Simulation summary

Ti2MnNiN4 (space group I-4m2)
functional: r²SCAN
net magnetic moment: 0.0 μB per atom

Bi5Ta3 (space group Cccm)
functional: r²SCAN+rVV10
net magnetic moment: 0.0 μB per atom

WSc2Te5 (space group P63/mmc)
functional: r²SCAN+rVV10
net magnetic moment: 0.0 μB per atom

TeO2 (space group Pnma)
functional: r²SCAN+D4
net magnetic moment: 0.0 μB per atom

CuLaSrN2 (space group Cmce)
functional: r²SCAN
net magnetic moment: 0.0 μB per atom

WTiTh2N6 (space group R3)
functional: r²SCAN
net magnetic moment: 0.0 μB per atom

FeO (space group I4/mmm)
functional: r²SCAN+U
net magnetic moment: 0.0 μB per atom

Cr4CuGdS8 (space group F-43m)
functional: r²SCAN
net magnetic moment: 1.4 μB per atom

ZrCuSbO5 (space group P-1)
functional: r²SCAN+rVV10
net magnetic moment: 0.0 μB per atom

Zn2Mn (space group P6/mmm)
functional: r²SCAN
net magnetic moment: 0.0 μB per atom

CuLi2O2 (space group Immm)
functional: r²SCAN+U+rVV10
net magnetic moment: 0.0 μB per atom
experiment: saturation moment per atom = 0.198 μB (single crystal, in a saturating field, 1.45 K, pulsed-field magnetization to 60 T)

Ga2Co3Mn6Ti6Si (space group P-3m1)
functional: r²SCAN
net magnetic moment: 0.3 μB per atom

HfGaScO5 (space group P2/m)
functional: r²SCAN
net magnetic moment: 0.0 μB per atom

Bi3Ag (space group P3m1)
functional: r²SCAN+rVV10
net magnetic moment: 0.0 μB per atom

Fe5Ni2Cu2O12 (space group C2/m)
functional: r²SCAN
net magnetic moment: 1.4 μB per atom

Ga3ZnCo3 (space group I4mm)
functional: r²SCAN
remark: the magnetic order is undecided
net magnetic moment: 0.0 μB per atom